First-principles data

Task: estimate the revPBE result for TiTaRu2 (Fm-3m) (at 6 GPa).
Answer: average Fermi velocity 3.457 10⁵ m/s

Q: What does DFT-LDA give for CuGaCl4 (P2/m) (remark: doubtful)?
A: The hole effective mass (harmonic mean over directions) is 4.815 m_e.

Task: estimate the optB88-vdW result for TaTi2VSi4 (Pmm2) (at 16 GPa).
Answer: mean density of states in a window of roughly ±0.2 eV centred on E_F 0.553 states/eV per atom

Q: What does PBE+rVV10L give for AuScAsCl (P3m1) (remark: doubtful: it includes the strain energy of another functional's geometry)?
A: The E_form is -0.69 eV/atom.

Q: What does DFT (PBEsol) give for BaZrSe3 (P63/mmc)?
A: The E_form is -1.63 eV/atom.

Q: What does DFT (PBEsol) give for a sheet of In5GaTe2Se4 (+1.5% biaxial strain in its plane)?
A: The electron effective mass is 0.17 m_e.

Task: estimate the rVV10 result for CuZn (Pm-3m) (on the lattice of AuZn).
Answer: calculated electronic band gap 0.00 eV

Q: What does DFT (PBE) give for GaAl4P5 (Imm2) (at 1.5 GPa)?
A: The average volume per atom is 20.5 A^3/atom.

Task: estimate the DFT (PBE) result for In4Se3S (P3m1) (remark: doubtful: it includes the strain energy of another functional's geometry).
Answer: E_form -0.52 eV/atom

Task: estimate the AM05 result for TiO2 (P42/nmc) (on the lattice of HfO2).
Answer: hole effective mass (harmonic mean over directions) 1.241 m_e
As measured, unstrained TiO2 (anatase, I41/amd) has a hole mass of 0.8 m_e (298 K).

Task: estimate the DFT (PBEsol) result for CdSnO3 (C2/m) (+1.6% biaxial strain in the (100) plane).
Answer: average volume per atom 14.0 A^3/atom

Q: What does DFT (PBE) give for Pb2TiRuO6 (P4/mmm)?
A: The lowest zone-center optical phonon frequency (negative if imaginary) is -85.72 cm⁻¹.

Q: What does SevenNet-0 (machine-learned potential) give for LaScO3 (I4/mcm)?
A: The average volume per atom is 13.4 A^3/atom.
When LaScO3 (Pnma) is measured, the volume is 13.31 Å³/atom (diffraction).

Task: estimate the PET-OMAD-S (machine-learned potential) result for MgAgZnSn (F-43m).
Answer: average volume per atom 19.1 A^3/atom

Q: What does DFT (PBEsol) give for a sheet of ordered FeSe0.75Te0.25 (remark: doubtful)?
A: The work function φ is 4.18 eV.

Q: What does r2SCAN+rVV10 give for L11 CoPt (R-3m) (spins ferromagnetic)?
A: The mean density of states in a window of roughly ±0.4 eV centred on E_F is 0.890 states/eV per atom, the spin polarisation near the Fermi level is -64.21 % and the largest on-site spin moment is 2.082 μB.
In experiments on CoPt (CuAuI type, P4/mmm), the ordered moment is 1.6 μB (for Co, atomically ordered).